r2SCAN run on MgPt in P213, No. 198 finished: formation energy = -0.8 eV atom⁻¹ [observed: formation enthalpy = -157 kJ/mol, or -0.816 eV per atom (give or take 0.022, at 298 K, by solution calorimetry)]
r2SCAN run on Mg4Cd3Se2S5 in I-4m2, No. 119 finished: formation energy = -1.3 eV atom⁻¹